Calculated properties

crystal & space group & system & expt. & theory & remark & result \\
\hline
spodumene (LiAlSi$_2$O$_6$) & - & - & volume 9.74 Å³/atom (diffraction) & SevenNet-0 (machine-learned potential) & - & average volume per atom 10.1 A^3/atom \\
Hf$_3$Ti$_2$Ga$_3$ & P6$_3$/mcm, hexagonal & - & - & AM05 & doubtful: the average over energy may be far from the value at the Fermi level itself, and can even change the other way & average DOS within approximately ±0.4 eV of the Fermi level 0.880 states/eV per atom \\
Hf$_2$Ti$_2$NbN$_5$ & Cm, monoclinic & neutral missing titanium atom (v$_{\mathrm{Ti}}$) (site 2 of 2), cell size N$_{atoms}$ = 30 & - & PBEsol & - & average DOS within approximately ±0.4 eV of the Fermi level 0.328 states/eV per atom \\
Al$_5$GaNP$_2$As$_3$ & Cm, monoclinic & neutral missing arsenic atom (v$_{\mathrm{As}}$) (site 1 of 3), relative to the pure elements, supercell of 36 atoms & - & r2SCAN+SOC & doubtful: it includes the strain energy of another functional's geometry & defect formation enthalpy ΔH$_f$ 3.01 eV \\
silver (Ag) & - & - & longitudinal speed of sound 3600 m/s (typical value), transverse speed of sound 1.59 km/s (polycrystal, 293 K), Debye temperature 220 K (fcc) & PET-OMAD-S (machine-learned potential) & - & longitudinal acoustic velocity (polycrystalline average) 3.930 km/s; shear sound speed (polycrystalline) 1.940 km/s; θ$_D$ from elastic constants 254.2 K \\
Ta$_2$W$_3$CN$_4$ & P$\bar{6}$m2, hexagonal & oxygen substitutional on carbon (O$_{\mathrm{C}}$), 1 in every 4 substituted & - & PBE & - & average DOS within approximately ±0.4 eV of the Fermi level 0.372 states/eV per atom \\
ordered Si$_{0.75}$Ge$_{0.25}$O$_2$ & C2, monoclinic & - & - & PBEsol & - & ΔH$_f$ -2.55 eV/atom \\
ordered CdS$_{0.5}$Se$_{0.5}$ & P3m1, trigonal & neutral missing sulfur atom (v$_{\mathrm{S}}$), cell size N$_{atoms}$ = 36 & - & revPBE+D3 & - & theoretical largest gap near E$_F$ 1.575 eV; theoretical HOMO-LUMO gap 1.575 eV \\
rock-salt SnAs & Fm-3m & neutral Sn vacancy, 32-atom cell, As-rich & - & LDA & doubtful: it includes the strain energy of another functional's geometry & defect formation enthalpy ΔH$_f$ 1.47 eV \\
KMnFeAs$_2$ & Cmme, orthorhombic & - & - & r2SCAN & - & total magnetic moment per atom 0.78 μB/atom \\
HgZn4Se3Te2 & R3m & (11-20) surface, 4.2 Å film & - & r2SCAN & - & theoretical lowest direct bandgap 2.487 eV \\
VMnP & P4/nmm & (100) surface, 6.9 Å film & - & PBE & doubtful & average DOS within approximately ±0.2 eV of the Fermi level 0.876 states/eV per atom; spin polarisation of the electronic states near the Fermi level -11.36 %; maximum local spin moment 2.892 μB \\
Nb$_2$Mo$_3$ & I4/mmm, tetragonal & (110) surface, 4.5 Å thick film & - & r2SCAN & - & average DOS within approximately ±0.2 eV of the Fermi level 1.142 states/eV per atom \\
theta-alumina & - & (001) surface, 5.5 Å thick film & - & PBE & - & mean nearest-neighbor separation 1.764 Å; slab thickness d between the centres of the outermost atoms 4.281 Å; shortest interatomic distance 1.728 Å \\
ordered Ta$_{0.5}$Nb$_{0.5}$ & Cmmm, orthorhombic & - & - & PBEsol & - & ΔH$_f$ 0.00 eV/atom \\
PdSeS & Pca2$_1$, orthorhombic & (010) surface, 17.6 Å thick film & - & PBEsol & - & mean nearest-neighbor separation 2.269 Å; slab thickness d between the centres of the outermost atoms 15.98 Å; shortest interatomic distance 2.235 Å \\
Sr$_3$ZrSn$_2$O$_9$ & Cmmm, orthorhombic & - & - & r2SCAN & doubtful: it includes the strain energy of another functional's geometry & ΔH$_f$ -2.89 eV/atom \\
scheelite-type SrMoO4 & I41/a & V substituting for Mo, 1 in 4 & - & PBE & - & total spin moment per cell 1 μB; maximum local spin moment 0.192 μB \\
lanthanum orthoantimonate (LaSbO$_4$) & Pbcn, orthorhombic & (010) surface, 12.9 Å thick film & - & HSE06@PBE & - & theoretical lowest direct bandgap 4.412 eV \\
KTaS3 & R3m & - & - & HSE06@PBE & - & theoretical band gap 1.05 eV \\
monoclinic indium monoselenide & C2/m, monoclinic & nanosheet, N = 2 layers & InSe (layered, R3m): electron affinity 4.45 eV (few layers) & HSE06@PBE & - & CBM depth below vacuum 3.66 eV \\
wurtzite silicon carbide & - & (11$\bar{2}$0) surface, 9.2 Å film with H-terminated surfaces & - & r2SCAN & - & E$_{vac}$ − E$_{VBM}$ 5.26 eV \\
CdAs & Pbca & (001) surface, 4.1 Å film & - & r2SCAN & - & CBM depth below vacuum 3.46 eV \\
SnGeSe2S2 & C2 & - & - & PBEsol & - & crystallographic density D$_x$ 4.232 g/cm³; mean nearest-neighbor separation 2.312 Å; unit-cell parameter a 8.130 Å; cell parameter along the b axis 9.748 Å; length of lattice vector c 5.675 Å; interaxial angle β in the conventional cell 133.8 degrees \\
TiSiC2 & P3m1 & (11-20) surface, 6.5 Å film & - & HSEsol & - & CBM depth below vacuum 3.07 eV \\
HfSiTe$_4$ & Cmc2$_1$, orthorhombic & (110) surface, 11.4 Å thick film & - & PBE & - & surface energy per unit area 0.53 J/m^2 \\
B27 titanium monosilicide & - & tantalum substitutional on titanium (Ta$_{\mathrm{Ti}}$), 6.25% Ta doping & - & PBEsol & - & average DOS within approximately ±0.4 eV of the Fermi level 0.413 states/eV per atom \\
zincblende gallium nitride & F$\bar{4}$3m, cubic & (110) surface, 7.9 Å thick film & - & PBEsol & - & mean nearest-neighbor separation 1.902 Å; slab thickness d between the centres of the outermost atoms 6.427 Å; shortest interatomic distance 1.844 Å \\
In$_2$Ga$_3$As$_3$Sb$_2$ & Cm, monoclinic & neutral antimony on the indium site (Sb$_{\mathrm{In}}$) (next to 1 As and 3 Sb), relative to the pure elements, supercell of 30 atoms & - & PBEsol & - & defect formation enthalpy ΔH$_f$ 1.27 eV \\
GeSnSTe & R3m, rhombohedral & (11$\bar{2}$0) surface, 6.3 Å thick film & - & HSE06@PBE & - & E$_{vac}$ − E$_{VBM}$ 5.04 eV \\
Al5P3As2 & Imm2 & - & - & PET-MAD-S 1.6 (machine-learned potential) & - & ΔH$_f$ -0.68 eV/atom \\
TaNbN & P31m & O substituting for N (site 2 of 2), 1 in 9 & - & PBE & - & energy of substitution -0.45 eV \\